DFT results

When AuC₂N₃ in Cmcm (-1.2% (001) biaxial strain) is calculated with HSE06+D3, the average volume per atom is 14.9 Å³/atom.
When the iron aluminum vanadium silicide Fe₆Al₃VSi₂ in Cmmm (under uniaxial strain of +0.8% in the [001] direction) is calculated with HISS, the average volume per atom is 10.7 Å³/atom.
When Zn₆S₅Te in Cm is calculated with DFT (PBEsol), the average volume per atom is 20.5 Å³/atom.
Measurements on MnS2 (Pa-3) find a volume of 18.76 Å³/atom (diffraction). We ran rVV10 on the manganese sulfide MnS₂ in R3̄m and found that its average volume per atom is 18.7 Å³/atom.
We ran r2SCAN meta-GGA on CuSbSn in P4/nmm and found that its average volume per atom is 22.9 Å³/atom.
As measured, CuAlSe2 (I-42d) has a volume of 21.54 Å³/atom (diffraction). We ran sX-LDA on CuAu-ordered CuAlSe₂ and found that its average volume per atom is 21.2 Å³/atom.
When Sn₃S₅Se in P31m (-1.5% (0001) biaxial strain) is calculated with HSE06+D3(BJ), the average volume per atom is 21.9 Å³/atom.
Experimentally, unstrained PbTiO3 (P4mm) has a volume of 12.62 Å³/atom (298 K, diffraction). When tetragonal PbTiO₃ (+2% (100) biaxial strain) is calculated with DFT-LDA, the average volume per atom is 12.3 Å³/atom.
We ran rVV10 on La4Ge2Br3Cl in Cm and found that its average volume per atom is 33.0 Å³/atom.
We ran DFT-LDA on Ag₂CoAl₃ intermetallic in P4/mmm and found that its average volume per atom is 14.0 Å³/atom.
When Ta4Al in I4/m is calculated with r2SCAN+D3(BJ), the average volume per atom is 17.6 Å³/atom.
When SrPb₂O₂I₂ in C2/m is calculated with optB88-vdW, the average volume per atom is 30.1 Å³/atom.
When Sn3InO in Pm-3m is calculated with r2SCAN+D3(BJ), the average volume per atom is 22.6 Å³/atom.
We ran r2SCAN meta-GGA on In₂Ga₃AsBi₄ in Imm2 and found that its average volume per atom is 32.5 Å³/atom.
We ran r2SCAN meta-GGA on SnHf₂SiO₈ in C2/m and found that its average volume per atom is 11.1 Å³/atom.
Measurements on NiB (Cmcm) find a volume of 8.02 Å³/atom (diffraction). We ran HSE06 hybrid DFT on the nickel boride NiB in P2₁/m and found that its average volume per atom is 7.8 Å³/atom.
When IrPdCuGa intermetallic in F4̄3m is calculated with r2SCAN meta-GGA, the average volume per atom is 13.5 Å³/atom.
We ran HSE06 hybrid DFT on the scandium copper silicide ScCuSi in P6₃/mmc (+1.6% (0001) biaxial strain) and found that its average volume per atom is 16.3 Å³/atom.
We ran HSE06 hybrid DFT on ScIr2Ga in Fm-3m and found that its average volume per atom is 14.9 Å³/atom.
We ran vdW-DF2 on TaNb₂W₃ intermetallic in P4/mmm and found that its average volume per atom is 18.0 Å³/atom.
We ran DFT-LDA on BaSrGa₂Al₂ intermetallic in P4mm and found that its average volume per atom is 24.9 Å³/atom.
We ran PET-OMat-S (machine-learned potential) on the cesium gold carbide CsAuC₂ in P4/mmm and found that its average volume per atom is 31.7 Å³/atom.
We ran PET-OMAD-S (machine-learned potential) on La2AgAl7 in P4mm and found that its average volume per atom is 20.5 Å³/atom.
When the magnesium cadmium zinc oxide MgCdZnO₃ in P3m1 (under uniaxial strain of -1.5% in the [11̄00] direction) is calculated with r2SCAN meta-GGA, the average volume per atom is 13.2 Å³/atom.
When V2IrCu in P4/mmm is calculated with DFT (PBEsol), the average volume per atom is 13.0 Å³/atom.
We ran WC on InNiSn intermetallic in F4̄3m and found that its average volume per atom is 19.3 Å³/atom.
When the magnesium aluminum boride MgAlB₄ in P6/mmm (periodic 1/1 multilayer) is calculated with r2SCAN meta-GGA, the average volume per atom is 8.9 Å³/atom.
When AlB2-type NbB₂ in P6/mmm is calculated with MACE-MPA-0 (machine-learned potential), the average volume per atom is 9.5 Å³/atom.
When Ga₂S₂Se in Imm2 is calculated with DFT (PBEsol), the average volume per atom is 22.1 Å³/atom.
When the cesium lithium tin fluoride CsLiSnF₆ in P312 is calculated with SevenNet-0 (machine-learned potential), the average volume per atom is 19.1 Å³/atom.
When GeO2 (P42/mnm) is measured, the volume is 9.22 Å³/atom (diffraction). We ran DFT (PBEsol) on pyrite-type GeO₂ and found that its average volume per atom is 8.7 Å³/atom.
Experimentally, NbCrN (P4/nmm) has a volume of 11.36 Å³/atom (diffraction). We ran DFT-LDA on Z-phase NbCrN and found that its average volume per atom is 10.9 Å³/atom.